Calculated properties

HSE06+D3 gives C4H9NO3 (space group P212121) (remark: doubtful) a hole conductivity effective mass (directional harmonic mean) of 2.221 m0.

r²SCAN predicts that Cr1 F5 Mn1 (space group C2/c) (remark: doubtful) has a hole conductivity effective mass (directional harmonic mean) of 1.893 m0.

GGA-PBEsol gives Rb3AuGe4 (space group Pmmn) (on the lattice of Cs3AuGe4) (remark: doubtful) a hole conductivity effective mass (directional harmonic mean) of 0.351 m0.

PBEsol+D3 predicts that ordered Cd0.75Zn0.25Te (space group P-43m) has a hole conductivity effective mass (directional harmonic mean) of 0.150 m0.

GGA-PBEsol predicts that Ba1 Br1 S1 (space group C2/m) (remark: doubtful: two programs disagree under PBEsol) has a hole conductivity effective mass (directional harmonic mean) of 2.701 m0.

r²SCAN gives Ag2 Cd1 Ge1 S3 Te1 (space group P1) a hole conductivity effective mass (directional harmonic mean) of 0.736 m0 and a total-energy difference E − E(ordered Cm) of 5.803 meV per atom.

HSE12s gives Ga2Al4P3Sb3 (space group P-4m2) (-3.6% biaxial strain in the (001) plane) (remark: doubtful) a hole conductivity effective mass (directional harmonic mean) of 0.223 m0.

rev-vdW-DF2 gives HfRe2S3Se2Te (space group Cm) (-1.6% biaxial strain in the (001) plane) (remark: doubtful) a hole conductivity effective mass (directional harmonic mean) of 1.625 m0.

mBEEF predicts that CaAsP (space group Pna21) (remark: doubtful) has a hole conductivity effective mass (directional harmonic mean) of 3.330 m0.

rMGGAC predicts that O6 Pd1 Pt1 Se2 (space group P-1) has a hole conductivity effective mass (directional harmonic mean) of 2.358 m0.

In the lab, unstrained CsPbBr3 (Pnma) shows a hole mass of 0.26 m_e (angle-resolved photoelectron spectroscopy). r²SCAN gives tetragonal cesium lead bromide ((001) plane strained biaxially by -1.2%) a hole conductivity effective mass (directional harmonic mean) of 0.251 m0, a strain-induced change in total energy of 1.497 meV per atom and an avg. in-plane stress (+ = tension) of -0.456 GPa.

rVV10 gives C10H8N2Te2 (space group P21/c) (remark: doubtful) a hole conductivity effective mass (directional harmonic mean) of 3.198 m0.

r²SCAN predicts that Ca1 Nb2 O8 Sn1 (space group I-4m2) has a hole conductivity effective mass (directional harmonic mean) of 5.692 m0 and a median ħω of optical transitions of 7.817 eV.

GGA-PBEsol gives ordered GaTa0.25Nb0.75O4 (space group C2) (-3.6% uniaxial deformation along [001], cell otherwise fixed) (remark: doubtful) a hole conductivity effective mass (directional harmonic mean) of 1.554 m0.

SCAN gives LuTaO4 (lutetium tantalate) (space group I41/amd) a hole conductivity effective mass (directional harmonic mean) of 1.558 m0 and a median ħω of optical transitions of 9.252 eV.

r2SCAN+D3(BJ) predicts that C10H8N2S2 (space group P21/c) has a hole conductivity effective mass (directional harmonic mean) of 1.254 m0.